Calculated properties

With DFT (PBE), we obtain for a neutral C interstitial in rock-salt InN (Fm-3m) (32-atom cell, In-rich) a defect formation enthalpy ΔHf of 3.64 eV.
Calculations on In at the Sn position (In_Sn) in cassiterite (SnO₂) (site fraction 1/8) with DFT (PBE) yield a computed max. energy gap near EF of 0.794 eV and a computed occupied-unoccupied gap of 0.000 eV. As measured, undoped SnO2 (P42/mnm) has a band gap of 3.5 eV (approximate).
With r2SCAN meta-GGA, we obtain for the (111) surface of diamond-cubic Ge (Fd-3m) (16.6 Å film, hydrogen-capped) an ionization energy of 4.56 eV.
Calculations on the IrO₂ (100) surface (P4₂/mnm) (11.2 Å slab) with DFT (PBEsol) yield a vacuum work function of 6.06 eV.
Calculations on Mo at the W position (Mo_W) in tetragonal WO₃ (P4/ncc) (site fraction 1/8) with DFT (PBEsol) (remark: doubtful: the cells may differ in a second way, such as a distortion that only some of them made, so their differences needn't come from the stated change) yield an a of 5.323 angstrom, a lattice constant c of 7.713 angstrom, an average nearest-neighbor distance at the 5-coordinate dopant site of 1.881 angstrom and a per-atom volume change ΔV/V0 of 0.506 %.
Calculations on Hf at the Nb position (Hf_Nb) in rock-salt NbC (Fm3̄m) (site fraction 1/16) with rev-vdW-DF2 yield a density of states within about 0.4 eV of the Fermi energy of 0.361 states/eV per atom.
Calculations on ordered Sc₀.₈In₀.₂N (R3̄m) with vdW-DF-cx (remark: doubtful: it includes the strain energy of another functional's geometry) yield a formation energy from the elements of -1.91 eV atom⁻¹.
With PET-OMAD-S (machine-learned potential), we obtain for SnZrSe₄ (C2/m) (remark: doubtful: it includes the strain energy of another functional's geometry) a formation energy from the elements of -0.79 eV atom⁻¹.
Calculations on Sn₃Cd₃Ni₂Pt₂ (Pm) with MACE-MPA-0 (machine-learned potential) yield a Voigt–Reuss–Hill shear modulus of 28.41 GPa, a Young's modulus (Voigt–Reuss–Hill average) of 76.73 GPa, a νH of 0.350, a longitudinal wave speed cL in a polycrystal of 3.475 km s⁻¹, a transverse wave speed cT in a polycrystalline solid of 1.669 km s⁻¹ and a Debye temperature from elastic constants of 207.4 K.
With DFT (PBEsol), we obtain for AlIn₂AsSb₂ (P3m1) an a of 4.410 angstrom and a lattice constant c of 10.87 angstrom.
With DFT (PBE), we obtain for the AlGa₂Sb₃ (112̄0) surface (P3m1) (6.6 Å slab) an electron affinity χ of 4.59 eV.
With DFT (PBE), we obtain for Ti₂GeO₆ (C222) (remark: doubtful) a conduction-band effective mass of 1.59 m_0.
Calculations on a nanosheet of alpha-MoCl₃ (1 layer thick) with DFT-LDA yield a largest single-site spin moment (m_max) of 0.613 μB.
With DFT (PBEsol), we obtain for a (100) film of AgCuIn4 (about 10 Å thick, with Al for the outermost In) a vacuum work function of 4.19 eV.
Calculations on Hf2ZrSe6 (C2/m) with HSE06@PBE yield a computed minimum direct band gap of 1.235 eV.
With DFT (PBE), we obtain for the Rb₂O (101̄1) surface (R3̄m) (7.3 Å slab) a computed minimum direct band gap of 0.515 eV.
With DFT (PBEsol), we obtain for Li substituting for Mg (site 1 of 2) in Mg4ZnO5 (C2/m) (25% Li) an a of 9.866 angstrom, a lattice parameter b of 2.970 angstrom, a lattice constant c of 7.269 angstrom, an average nearest-neighbor distance at the 6-coordinate dopant site of 2.151 angstrom and a per-atom volume change ΔV/V0 of -1.800 %.
Calculations on the (11-20) surface of KO3Br (R3m) (14.8 Å film) with DFT (PBEsol) yield a surface formation energy of 0.16 J/m².
Calculations on the CdAg₂ (010) surface (Immm) (8.3 Å slab) with vdW-DF-cx (remark: doubtful: it includes the strain energy of another functional's geometry) yield a surface formation energy of 1.20 J/m².
Calculations on ZrSrO₃ (P4/mbm) with DFT (PBEsol) yield a compression modulus of 155 GPa. When ZrSrO3 (Pnma) is measured, the bulk modulus is 157 GPa (powder, quoted from McKnight et al. and Knight and Bull).
Calculations on ordered W₀.₇₅Mo₀.₂₅Se₂ (Pmm2) with DFT (PBE) yield a computed max. energy gap near EF of 0.848 eV and a computed occupied-unoccupied gap of 0.848 eV.
Calculations on ordered Na₀.₅Li₀.₅NbO₃ (R3) with DFT-LDA yield a mean atomic volume of 11.4 Å³/atom.
With DFT (PBE), we obtain for a nanosheet of W₃Se₄S₂ (remark: doubtful: it includes the strain energy of another functional's geometry) an E_mix (reference: WSe₂ and WS₂ sheets of the same type) of -2.026 meV atom⁻¹.
With optB86b-vdW, we obtain for a sheet of MoSTe (P-3m1) (5 layers) (remark: doubtful) an electron affinity χ of 3.73 eV.
Calculations on the (100) surface of Ni2Au (C2/m) (19.6 Å film) with DFT (PBE) yield a surface formation energy of 0.91 J/m².
With r2SCAN meta-GGA, we obtain for the TaAsO (010) surface (P2₁/c) (5.6 Å slab) an ionization energy of 4.86 eV.
Calculations on the ordered NbAs₀.₅P₀.₅ (010) surface (Imm2) (8.6 Å slab) with DFT (PBEsol) yield a density of states within about 0.2 eV of the Fermi energy of 0.747 states/eV per atom.
With DFT-LDA, we obtain for a nanosheet of MoTe₂ (P2₁/m) (1 layer thick) a density of states within about 0.2 eV of the Fermi energy of 0.269 states/eV per atom.
Calculations on AlH₃ (Pnnm) with DFT (PBE) (remark: doubtful: it includes the strain energy of another functional's geometry) yield a formation energy from the elements of 0.00 eV atom⁻¹. Measurements on AlH3 (Pnnm) find a formation enthalpy of -7.1 kJ/mol (powder, DSC).
Calculations on ordered CsCd₀.₅Hg₀.₅Cl₃ (Fm3̄m) with PW91 (remark: doubtful) yield a mh* (harmonic average over directions) of 0.529 m_0.
With DFT (PBEsol), we obtain for the (11-20) surface of NbSiC2 (P63mc) (4.8 Å film) a density of states within about 0.2 eV of the Fermi energy of 0.241 states/eV per atom.
With DFT-LDA, we obtain for the ScGe (010) surface (Cmcm) (10.1 Å slab) (remark: doubtful: it includes the strain energy of another functional's geometry) a surface formation energy of 1.20 J/m².